Simulation summary

Crystal & Space group & System & Functional & Remark & Computed band gap E_g [eV] & measured \\
\hline
B₃PAs₂ & #44 & +1.6% biaxial strain in the (100) plane & HSE06@PBE & - & 1.68 & - \\
GeSi₄C₅ & #156 & - & PBE & - & 1.47 & - \\
vacancy-ordered double perovskite cesium hexaiodohafnate & - & - & PBE0@PBE & - & 3.94 & - \\
germanium & - & at 1.5 GPa & PBE & - & 0.31 & - \\
lanthanum yttriate & #156 & +2.4% uniaxial strain along [1-100] & HSE06@PBE & - & 5.85 & - \\
Sb₃AlAs₄ & #25 & - & r²SCAN & - & 0.00 & - \\
MnP-type PdGe & Pnma & +2% biaxial strain in the (010) plane & PBE & - & 0.00 & - \\
NiCoFe & #107 & - & r²SCAN & - & 0.00 & - \\
MoWS₄ & #187 & +3% biaxial strain in the (0001) plane, other dimensions held & B3PW91 & - & 1.33 & unstrained MoWS4 (alloy, P63/mmc): band gap = 1.4 eV (photoluminescence at ambient conditions) \\
TaSiCSn & #156 & - & SCAN & - & 0.00 & - \\
Al₄SbP₃ & #215 & - & HSE06@PBE & - & 1.22 & - \\
antifluorite Li2S & Fm-3m & - & GW (G0W0@PBE) & - & 5.10 & - \\
SnZrCa₂O₆ & #38 & - & LAK & - & 4.05 & - \\
monoclinic digallium trisulfide & - & - & LDA & doubtful & 1.78 & band gap = 3.2 eV \\
BeMgO₂ & #156 & +0.5% uniaxial strain along [1-100] & HSE06@PBE & - & 6.28 & - \\
HfGeO4 & P-4m2 & - & B3LYP & - & 2.63 & - \\
metallic silver & #166 & - & SCAN & - & 0.00 & Ag (Fm-3m): band gap = 0 eV (a metal, no gap) \\
silver metasilicate & #63 & - & PBE & - & 1.05 & - \\
ferrite (elemental iron) & - & - & WC+SOC & - & 0.00 & band gap = 0 eV (a metal, no gap) \\
NbVC₂ & #187 & at 15 GPa & LDA & - & 0.00 & - \\
Sc3AlGaN5 & Imm2 & +2.25% biaxial strain in the (010) plane, other dimensions held & HSE06 & - & 1.98 & - \\
LaRh3Ga2 & P6/mmm & +2% biaxial strain in the (0001) plane & r²SCAN & - & 0.00 & - \\
Ga₂Zn₂CdO₆ & #160 & - & PBEsol & - & 0.31 & - \\
lutetium scandium oxide & #156 & - & HSE06 & - & 5.38 & - \\